DFT results

formula, space group, system, theory, mean atomic volume [Å^3/atom], expt.
orthorhombic Cs2Au2Br3Cl3, "Fmm2, #42", -1.2% isotropic strain within the (100) plane, DFT (PBE), 35, -
orthorhombic ZrMnSi2, "Pmn21, #31", -, PET-OMat-S (machine-learned potential), 15, ZrMnSi2 (Immm): volume = 14.72 Å³/atom (diffraction)
cubic MoGe, "P213, #198", -, SevenNet-0 (machine-learned potential), 16, -
cubic Ni3Zn, "Pm-3m, #221", -, DFT (PBEsol), 11, -
orthorhombic IrNi2Si6, "Immm, #71", -, DFT (PBEsol), 14, -
Sr2HfTiO6, Pmm2, -, DFT (PBEsol), 13, -
rhombohedral MgSnO3, "R32, #155", -, DFT (PBE), 12, -
TaMoN2, P-3m1, -, DFT (PBEsol), 10, -